{"compound": "ordered MoSe₁.₅Te₀.₅", "space_group": "P-3m1", "method": "PBE+D3(BJ)", "mean atomic volume [A^3/atom]": 21}
{"compound": "Cd4 Hg4 S7 Se1", "space_group": "Pm", "method": "Stillinger-Weber (force field)", "mean atomic volume [A^3/atom]": 25}
{"compound": "B20 CoSi", "system": "under 12 GPa pressure", "method": "GFN1-xTB (tight binding)", "mean atomic volume [A^3/atom]": 11}
{"compound": "O6 Pb1 Sb2", "space_group": "R3", "method": "r2SCAN+rVV10", "mean atomic volume [A^3/atom]": 14, "expt.": "O6 Pb1 Sb2 (P-31m): volume = 14.49 Å³/atom (diffraction)"}
{"compound": "Pb1 S1 Sn1 Te1", "space_group": "Pmm2", "system": "(001) biaxial strain, ε = -3%", "method": "DFT (PBE)", "mean atomic volume [A^3/atom]": 31}
{"compound": "CuInTe2", "space_group": "P4/mmm", "method": "PBE+D3", "mean atomic volume [A^3/atom]": 25, "expt.": "CuInTe2 (I-42d): volume = 29.33 Å³/atom (diffraction)"}
{"compound": "L12 MnPd₃", "method": "DFT (PBEsol)", "mean atomic volume [A^3/atom]": 14, "expt.": "MnPd3 (I4/mmm): volume = 14.83 Å³/atom (diffraction)"}
{"compound": "Ag1 Li2 Pb1", "space_group": "F-43m", "method": "rev-vdW-DF2", "mean atomic volume [A^3/atom]": 19, "expt.": "volume = 18.61 Å³/atom (diffraction)"}
{"compound": "Cd4 Pt1 Rh1", "space_group": "I4/mmm", "method": "MACE-MPA-0 (machine-learned potential)", "mean atomic volume [A^3/atom]": 22}
{"compound": "Al1 As3 Ga1 In1", "space_group": "P3m1", "method": "DFT-LDA", "mean atomic volume [A^3/atom]": 24}
{"compound": "Ag1 Al2 Co1", "space_group": "P4/mmm", "system": "(001) biaxial strain, ε = -1%", "method": "PET-OMat-S (machine-learned potential)", "mean atomic volume [A^3/atom]": 14}
{"compound": "hcp Pd", "method": "DFT (PBE)", "mean atomic volume [A^3/atom]": 15, "expt.": "Pd (Fm-3m): volume = 14.71 Å³/atom (diffraction)"}
{"compound": "Al1 In1 O6 Zn3", "space_group": "R3m", "system": "(0001) biaxial strain, ε = +1%", "method": "DFT-LDA", "mean atomic volume [A^3/atom]": 11}
{"compound": "ordered Sc₀.₇₅Al₀.₂₅N", "space_group": "I4/mmm", "system": "(001) biaxial strain, ε = +0.5%", "method": "DFT (PBEsol)", "mean atomic volume [A^3/atom]": 11}
{"compound": "ordered Hf₀.₅Zr₀.₅C", "space_group": "P4/mmm", "method": "DFT-LDA", "mean atomic volume [A^3/atom]": 12}
{"compound": "B2 FeCo", "space_group": "Pm-3m", "method": "MACE-MPA-0 (machine-learned potential)", "mean atomic volume [A^3/atom]": 12, "expt.": "volume = 11.66 Å³/atom (diffraction)"}
{"compound": "Au3 Co3 Sn2", "space_group": "Pmm2", "method": "PET-OMat-S (machine-learned potential)", "mean atomic volume [A^3/atom]": 17}
{"compound": "Ge1 S1", "space_group": "F-43m", "method": "DFT-LDA", "mean atomic volume [A^3/atom]": 26, "expt.": "Ge1 S1 (Pnma): volume = 20.48 Å³/atom (diffraction)"}
{"compound": "ordered SnS₀.₅Se₀.₅", "space_group": "R-3m", "method": "MACE-MPA-0 (machine-learned potential)", "mean atomic volume [A^3/atom]": 26}
{"compound": "NbWSe4", "space_group": "Cmmm", "method": "MACE-MPA-0 (machine-learned potential)", "mean atomic volume [A^3/atom]": 23}
{"compound": "ordered W₀.₇₅Mo₀.₂₅", "space_group": "P2/m", "system": "under uniaxial strain of -0.75% in the [100] direction", "method": "SevenNet-l3i5 (machine-learned potential)", "mean atomic volume [A^3/atom]": 16}
{"compound": "Ge2 Pb2 Se3 Te3", "space_group": "Cm", "system": "under uniaxial strain of +3% in the [010] direction", "method": "DFT-LDA", "mean atomic volume [A^3/atom]": 26}
{"compound": "Be1 Hg2 Te5 Zn2", "space_group": "R3m", "method": "PBEsol+D3(BJ)", "mean atomic volume [A^3/atom]": 28}
{"compound": "Hg1 Li3", "space_group": "Pm-3m", "method": "MACE-MPA-0 (machine-learned potential)", "mean atomic volume [A^3/atom]": 18, "expt.": "Hg1 Li3 (Fm-3m): volume = 17.65 Å³/atom (diffraction)"}
{"compound": "Cl1 In2 P1", "space_group": "P-6m2", "system": "under 2 GPa pressure", "method": "rev-vdW-DF2", "mean atomic volume [A^3/atom]": 30}
{"compound": "Co1 Ni2 Pd3 Si3", "space_group": "I-4m2", "system": "under 12 GPa pressure", "method": "PET-OMat-S (machine-learned potential)", "mean atomic volume [A^3/atom]": 14}
{"compound": "Co10 Fe3 Pd1", "space_group": "P3m1", "method": "DFT (PBEsol)", "mean atomic volume [A^3/atom]": 11}
{"compound": "Ge2 O5 Sn1 Zn1", "space_group": "P3m1", "method": "optB88-vdW", "mean atomic volume [A^3/atom]": 15}
{"compound": "ErYAgCd", "space_group": "F-43m", "method": "DFT (PBEsol)", "mean atomic volume [A^3/atom]": 24}
{"compound": "4H-SiC", "space_group": "P6₃mc", "system": "(0001) biaxial strain, ε = +1.5%", "method": "PET-OMat-S (machine-learned potential)", "mean atomic volume [A^3/atom]": 11, "expt.": "unstrained SiC (R3m): volume = 10.33 Å³/atom (diffraction)"}
{"compound": "cubic perovskite CsHgF₃", "method": "DFT (PBE)", "mean atomic volume [A^3/atom]": 21, "expt.": "volume = 19.09 Å³/atom (diffraction)"}
{"compound": "Ga5 In1 N6", "space_group": "Cm", "system": "under uniaxial strain of +2% in the [001] direction", "method": "DFT-LDA", "mean atomic volume [A^3/atom]": 12}